O'3-NiNaO$_{2}$ was studied in r2SCAN+D4, where its B$_{0}$ equals 133 GPa. In experiments on it, the bulk modulus is 119.6 GPa (monoclinic Jahn-Teller distorted layered, 290 K, high-pressure neutron powder diffraction).
Within PET-OMat, Reuss's bound at 300 K, on a structure that the potential relaxed and DFT didn't, CaF2 (space group Fm-3m) is found to have a B$_{0}$ of 72 GPa. As measured, it has a bulk modulus of 84.5 GPa (298 K, ultrasonic pulse superposition).
AlNb$_{2}$C MAX phase was studied in r2SCAN, where its B$_{0}$ equals 186 GPa. Experimentally, it has a bulk modulus of 209 GPa (diamond-anvil cell X-ray diffraction).
hexagonal SnMn$_{3}$ (space group No. 194) was studied in revPBE+D3, where its B$_{0}$ equals 126 GPa. Measurements on SnMn3 (P63/mmc) find a bulk modulus of 64.5 GPa (hexagonal kagome, antiferromagnetic, single crystal, 300 K, resonant ultrasound spectroscopy).
sylvite (KCl) was studied in RPBE, where its B$_{0}$ equals 13 GPa. Measurements on it find a bulk modulus of 17.4 GPa (ultrasonic).
rock-salt HfN (space group No. 225) was studied in vdW-DF-cx, where its B$_{0}$ equals 291 GPa. When it is measured, the bulk modulus is 306 GPa (rock salt, from single-crystal elastic constants).
Within BLYP, AlB2-type MgB$_{2}$ (space group No. 191) is found to have a B$_{0}$ of 142 GPa. In the lab, it shows a bulk modulus of 151 GPa.
Within vdW-DF-cx, cubic RhAs$_{3}$ (space group No. 204) is found to have a B$_{0}$ of 128 GPa. When it is measured, the bulk modulus is 130 GPa (skutterudite).
rhombohedral MnBi$_{2}$Te$_{4}$ (space group No. 166) was studied in AM05, Reuss's bound, as under hydrostatic pressure, where its B$_{0}$ equals 16 GPa.
Within rev-vdW-DF2, cubic BiAgCs$_{2}$Br$_{6}$ (space group No. 225) is found to have a B$_{0}$ of 26 GPa. Experimentally, it has a bulk modulus of 27.3 GPa.
geikielite (TiMgO$_{3}$) was studied in optB86b-vdW, where its B$_{0}$ equals 169 GPa. In experiments on it, the bulk modulus is 161 GPa (single crystal, high-pressure single-crystal X-ray diffraction).
Within LDA, ε-FeSi (space group P213) is found to have a B$_{0}$ of 251 GPa. Experiment gives FeSi (P213) a bulk modulus of 172 GPa (B20, powder, X-ray diffraction in multianvil apparatus).